Calculated properties

We ran PBEsol on rhombohedral MoSiC2 in R3m and found that its Debye temperature derived from elastic moduli is 627.2 K.
We ran rVV10 on P substituting for S (site 2 of 3) in MoVS3Se in Pmm2 (1 in 12) and found that its substitutional energy is 1.76 eV.
When Ta incorporated on the Mg sublattice in chalcopyrite magnesium silicon phosphide in I-42d (1 in 10) is calculated with r²SCANh (remark: doubtful: the moment doesn't fit the electron count, so bands are partly filled on this k-mesh), the calculated max. energy gap near E_F is 1.077 eV, the calculated ε(lowest unoccupied) − ε(highest occupied) is 0.000 eV, the total spin magnetic moment of the cell is 1.249 μB and the maximum spin magnetic moment on a single atom is 0.641 μB. Experiment gives undoped MgSiP2 (chalcopyrite, I-42d) a band gap of 2.34 eV (UV-vis-NIR transmittance).
We ran MVS on IrCo2Ni2Al5 in P4mm and found that its average DOS within approximately ±0.2 eV of the Fermi level is 0.315 states/eV per atom, its spin polarisation in the vicinity of the Fermi level is 20.10 % and its maximum spin magnetic moment on a single atom is 0.824 μB.
When the (100) surface of Au4GaSnSb2 in I4/mmm (14.0 Å film) is calculated with PBEsol (remark: doubtful), the average DOS within approximately ±0.2 eV of the Fermi level is 0.470 states/eV per atom.
When HfZr2Se3S3 in Cm is calculated with rev-vdW-DF2, the volume is 23.8 Å3/atom.
We ran r²SCAN+D3(BJ) on trigonal Ta2Hf2SSe7 in P3m1 and found that its average DOS within approximately ±0.4 eV of the Fermi level is 0.344 states/eV per atom.
When the (001) surface plane of orthorhombic CuAg2 in Fmmm (16.4 Å film) is calculated with r2SCAN, the work function Φ is 4.20 eV.
We ran PBEsol on the neutral O interstitial in tetragonal Bi4Sc5Te in I4/m (30-atom cell, from the pure elements) and found that its formation energy E_f is -2.77 eV.
When the (001) surface plane of orthorhombic CoMo5Nb6 in Immm (6.7 Å film) is calculated with r2SCAN, the calculated band gap is 0.00 eV.
When Au incorporated on the Hf sublattice in tetragonal Hf2Ge in I4/mcm (1 in 16) is calculated with HSE06, the average DOS within approximately ±0.4 eV of the Fermi level is 0.413 states/eV per atom.
We ran PBEsol on the (10-10) surface of Na3Sr3Sb2Bi in P-62m (14.2 Å film) and found that its surface energy γ is 0.64 J m⁻².
When the neutral O interstitial in orthorhombic ordered Ag7Sn0.5Ge0.5 in Amm2 (32-atom cell, from the pure elements) is calculated with vdW-DF2 (remark: doubtful: it includes the strain energy of another functional's geometry), the formation energy E_f is -0.11 eV.
We ran PBEsol on the (010) surface plane of monoclinic CdTlRbSe2 in C2/m (6.6 Å film) and found that its electron affinity (EA) is 2.52 eV.
We ran r2SCAN on BaSr2In in P4mm and found that its average DOS within approximately ±0.4 eV of the Fermi level is 0.917 states/eV per atom.
We ran HSE06 on Zn substituting for Al in CaAu2Al in Pnma (1 in 8) and found that its average DOS within approximately ±0.4 eV of the Fermi level is 0.281 states/eV per atom.